HfZrSe4 (P-3m1), +1% biaxial strain in the (0001) plane | PET-OMAD-S+D3(BJ) (machine-learned potential) (remark: without LO-TO splitting) | top zone-centre optical mode: 266 cm-1
Sb2Te3, 2D sheet, biaxially strained in plane by -2% | PBE+D4 (remark: without LO-TO splitting) | top zone-centre optical mode: 187 cm-1
BaBiO2Cl (Cmcm), +2% biaxial strain in the (001) plane | DFT-LDA (remark: without LO-TO splitting) | top zone-centre optical mode: 561 cm-1
lonsdaleite Ge, uniaxially strained by +3% along [11-20], zero transverse strain | PET-OMAD-S (machine-learned potential) (remark: without LO-TO splitting) | top zone-centre optical mode: 275 cm-1 [experiment: unstrained Ge (4-layer polytype, P63/mmc): highest zone-centre phonon 299 cm⁻¹ (powder, Raman)]
Ga3Al (I4/mmm), at 8 GPa | PET-OMat-S (machine-learned potential) (remark: without LO-TO splitting) | top zone-centre optical mode: 231 cm-1
MoVCSi (#156) | GGA-PBEsol (remark: without LO-TO splitting) | top zone-centre optical mode: 652 cm-1
Al2Ga4NAs5 (#156) | GFN1-xTB (tight binding) (remark: without LO-TO splitting) | top zone-centre optical mode: 437 cm-1
Sn2AuNi2Cu (#164) | PET-OMat-S (machine-learned potential) (remark: without LO-TO splitting) | top zone-centre optical mode: 188 cm-1